* Y3AuIn5 in #189: DFT (r2SCAN) computed energy gap 0.00 eV
* Mg in #139: DFT-PBEsol computed energy gap 0.00 eV [observed: Mg (P63/mmc): band gap 0 eV (a metal, no gap)]
* BaAs in #187: hybrid DFT (HSE06) computed energy gap 0.86 eV
* HgZn6S7 in #160: hybrid DFT (HSE06) computed energy gap 2.03 eV
* HfTi2Te6 in P-31m, -1.2% biaxial strain in the (0001) plane: HSE06+D3(BJ) computed energy gap 0.00 eV
* Ir2AlInO8 in #2: DFT-PBEsol computed energy gap 0.00 eV
* InGa3Tl4Se8 in #156: r²SCAN0 computed energy gap 1.14 eV
* ZrSn3Te8 in #8: r²SCAN+D3(BJ) computed energy gap 0.00 eV